Simulation summary

orthorhombic MgBa$_2$S$_2$Br$_2$ [Fmmm] was studied in r2SCAN, where its volume per atom equals 29.4 Å3/atom. tetragonal Hg$_3$SeTe$_2$ [I$\bar{4}$m2] was studied in Stillinger-Weber (force field), where its volume per atom equals 31.8 Å3/atom. Within PBEsol, orthorhombic Ba$_4$TeSI$_2$ [Cmmm] is found to have a volume per atom of 38.1 Å3/atom. Within r2SCAN+rVV10, tetragonal MnCuCs$_2$I$_6$ [I4/mmm] is found to have a volume per atom of 36.9 Å3/atom. TaSn3S6Se2 [Pm] was studied in r2SCAN+D3(BJ), where its volume per atom equals 23.5 Å3/atom. Within PBEsol, BeNaAgSnSe4 [I-4] is found to have a volume per atom of 24.7 Å3/atom. Within PBEsol, monoclinic WV$_2$Si$_5$Ge [C2] is found to have a volume per atom of 13.1 Å3/atom. trigonal Zn$_3$CdS$_2$Te$_2$ [P3m1] was studied in Stillinger-Weber (force field), where its volume per atom equals 25.4 Å3/atom. orthorhombic ordered Mo$_{1.5}$W$_{1.5}$Al$_4$ [Amm2] was studied in r2SCAN, where its volume per atom equals 15.2 Å3/atom. SrMgO2 [P3121] was studied in LDA, where its volume per atom equals 14.6 Å3/atom. Tl2InN3O6 [C2] was studied in PBEsol, where its volume per atom equals 15.6 Å3/atom. Within PET-OMat-S (machine-learned potential), triclinic GaPd$_2$ [P$\bar{1}$] is found to have a volume per atom of 15.2 Å3/atom. When GaPd2 (Pnma) is measured, the volume is 14.43 Å³/atom (295 K, diffraction). monoclinic K$_4$Tl$_3$CsS$_4$ [Pm] was studied in r2SCAN, where its volume per atom equals 31.5 Å3/atom. Within PBEsol, monoclinic SnHgCu$_2$STe$_3$ [Cm] is found to have a volume per atom of 27.2 Å3/atom. BaSeP2O8 [C2/m] was studied in PBEsol, where its volume per atom equals 13.9 Å3/atom. Within PET-MAD-S 1.6 (machine-learned potential), cubic FrAt [Pm$\bar{3}$m] is found to have a volume per atom of 60.0 Å3/atom. Within HSE06, monoclinic SnPb$_5$Se$_4$S$_2$ [P2/m] is found to have a volume per atom of 28.1 Å3/atom. monoclinic Cd$_2$Pb$_4$TeSe$_5$ [C2] was studied in r2SCAN, where its volume per atom equals 28.3 Å3/atom. Within r2SCAN, Ag2Cu2TeO6 [C2/m] (remark: not the ground state) is found to have a volume per atom of 13.7 Å3/atom. Within PBEsol, PdFeOTe [P4/nmm] is found to have a volume per atom of 15.5 Å3/atom. hexagonal ordered W$_{0.5}$Mo$_{0.5}$Ge [P$\bar{6}$m2] was studied in PET-OMAD-S (machine-learned potential), where its volume per atom equals 15.5 Å3/atom. orthorhombic TbSeO$_3$Cl [Pnma] was studied in r2SCAN, where its volume per atom equals 18.9 Å3/atom. monoclinic TaLaBa$_2$O$_6$ [C2/m] was studied in r2SCAN, where its volume per atom equals 16.2 Å3/atom. Within PET-OMAD-S (machine-learned potential), hexagonal Zn$_3$PtY$_3$Si$_2$ [P$\bar{6}$2m] is found to have a volume per atom of 18.6 Å3/atom. Within r2SCAN, monoclinic HgCsFCl$_2$ [P2$_1$/m] is found to have a volume per atom of 28.4 Å3/atom. tetragonal WO$_3$ [P4/nmm] was studied in r2SCAN, where its volume per atom equals 14.0 Å3/atom. Measurements on it find a volume of 13.83 Å³/atom (diffraction). Within r2SCAN, rhombohedral Hf$_3$C$_2$ [R$\bar{3}$m] is found to have a volume per atom of 14.9 Å3/atom. orthorhombic Ga$_2$Nb$_3$Ti [Cmmm] was studied in PBEsol, where its volume per atom equals 16.2 Å3/atom. hexagonal GaHf$_6$Sb$_2$ [P$\bar{6}$2m] was studied in PET-MAD-S 1.6 (machine-learned potential), where its volume per atom equals 21.1 Å3/atom. RhPt [R-3m] was studied in r2SCAN, where its volume per atom equals 14.5 Å3/atom. Within LDA, monoclinic BiSb$_2$As$_5$Te$_6$ [Pm] (remark: doubtful: it relaxed to a cell whose proportions differ from the given one's by over 8%) is found to have a volume per atom of 27.3 Å3/atom. Within EAM (force field), monoclinic Cu$_3$PtCo [Cm] is found to have a volume per atom of 12.1 Å3/atom.